MACE-MPA-0 (machine-learned potential) run on Tl₂OsCl₃Br₃ (space group Fmm2) (remark: without LO-TO splitting) finished: highest Γ-point phonon frequency = 302 cm^-1
PBE+D3(BJ) run on SbVSe₄ (space group P6₃/mmc), biaxially strained by -3.6% in the (0001) plane finished: total magnetic moment per atom = 0.13 μB per atom
DFT (PBEsol) run on CuCoAl₂ (space group Fm3̄m) finished: enthalpy of formation = -0.37 eV per atom
PW91 run on SrCaCu₂O₄ (space group I4/mmm), biaxially strained by +0.5% in the (001) plane finished: electronic density of states near the Fermi level (within about 0.2 eV) = 0.194 states/eV per atom, strain energy = 0.647 meV/atom, average in-plane stress (tensile positive) = 1.836 GPa
DFT (PBEsol) run on ScAlO₃ (space group R3m), uniaxial strain ε = -1% along [112̄0] finished: volume per atom = 10.3 Å3/atom [expt.: unstrained ScAlO3 (Pnma): volume 9.30 Å³/atom (diffraction)]
DFT (PBEsol) run on ZnN₄H₈Br₂ (space group C2/m), biaxially strained by +1% in the (001) plane finished: volume per atom = 10.1 Å3/atom
r2SCAN meta-GGA run on Hf₂N (space group P4₂/mnm) finished: electronic density of states near the Fermi level (within about 0.2 eV) = 0.380 states/eV per atom
DFT (PBEsol) run on MnB₂ (space group P6/mmm), lattice parameters set to TiB₂ values finished: lowest zone-centre optic mode frequency (negative when imaginary) = 278.4 cm^-1
DFT (PBE) run on Hg3SSeTe (space group P3m1) finished: lowest zone-centre optic mode frequency (negative when imaginary) = 18.30 cm^-1
DFT (PBE) run on hexagonal Rb₃As, biaxially strained by -2% in the (0001) plane (remark: doubtful) finished: electronic density of states near the Fermi level (within about 0.2 eV) = 0.090 states/eV per atom
DFT (PBEsol) run on HfCoNiSi₂ (space group I4̄m2), uniaxial strain ε = -0.5% along [110] finished: electronic density of states near the Fermi level (within about 0.2 eV) = 0.723 states/eV per atom, spin polarisation in the vicinity of the Fermi level = 4.49 %, largest local magnetic moment (spin contribution) = 0.167 μ_B, strain energy = 0.229 meV/atom, σ_uniaxial (tensile > 0) = -0.890 GPa
DFT (PBEsol) run on SrAg₄BaO₄ (space group C2) (remark: doubtful: it relaxed to a cell whose proportions differ from the given one's by over 8%) finished: calculated minimum direct energy gap = 1.512 eV
DFT (PBE) run on InGaPAs (space group I212121) (remark: doubtful: the gap is so narrow that the bands may be inverted) finished: hole effective mass (harmonic mean over directions) = 0.052 mₑ
DFT-LDA run on PbCd₄Se₅ (space group Imm2) finished: hole effective mass (harmonic mean over directions) = 2.585 mₑ
MACE-MPA-0 (machine-learned potential) run on IrMnS₄ (space group P2₁/c) (remark: without LO-TO splitting) finished: highest Γ-point phonon frequency = 377 cm^-1
PBE+D3(BJ) run on Zn₂SSe (space group P4̄m2), uniaxial strain ε = -1% along [100] finished: calculated minimum direct energy gap = 1.784 eV
DFT (PBEsol) run on CaSnPbCl₆ (space group P312), biaxially strained by +1.2% in the (0001) plane finished: lattice constant a = 7.157 Å, cell length c = 5.930 Å, calculated density = 3.653 g/cm^3, mean nearest-neighbour distance = 2.772 Å, smallest first-neighbour distance of calcium = 2.749 Å, longest center-to-vertex distance in the Ca coordination polyhedron = 2.749 Å
Stillinger-Weber (force field) run on Cd₃Zn₃S₅Te (space group P3m1) finished: elastic stiffness constant C44 = 27.39 GPa, Poisson's ratio (Voigt–Reuss–Hill average) = 0.322, polycrystalline longitudinal sound velocity = 5.187 km s⁻¹, transverse wave speed c_T in a polycrystalline solid = 2.660 km s⁻¹, elastic-constant Debye temperature T_D = 310.0 K
DFT (PBEsol) run on NiCd₂ZnSe₄ (space group Pm) finished: calculated bandgap energy = 0.00 eV
DFT (PBE) run on V2TaMoC4 (space group C2/m) (remark: doubtful: it includes the strain energy of another functional's geometry) finished: enthalpy of formation = -0.38 eV per atom
DFT (PBE) run on Mg₄STe₃ (space group P4̄m2) finished: lattice constant a = 4.479 Å, cell length c = 12.43 Å, calculated density = 3.412 g/cm^3, mean nearest-neighbour distance = 2.698 Å, smallest first-neighbour distance of sulfur = 2.537 Å, longest center-to-vertex distance in the S coordination polyhedron = 2.537 Å
DFT-LDA run on SrGa₂HfO₆ (space group R32) (remark: doubtful: it includes the strain energy of another functional's geometry) finished: enthalpy of formation = -2.83 eV per atom
DFT (PBEsol) run on LaYTa2O8 (space group C2) finished: volume per atom = 12.8 Å3/atom
DFT (PBE) run on Zr₅FeAs₃ (space group P6₃/mcm) finished: volume per atom = 18.4 Å3/atom